Calculated properties

We ran GGA-PBEsol on Ga3AlBN5 (R3m) and found that its volume per atom is 10.1 A^3/atom. When wurtzite ZnTe (P63mc) is calculated with PET-OMat-S (machine-learned potential), the volume per atom is 29.6 A^3/atom. In the lab, ZnTe (P63mc) shows a volume of 27.59 Å³/atom (diffraction).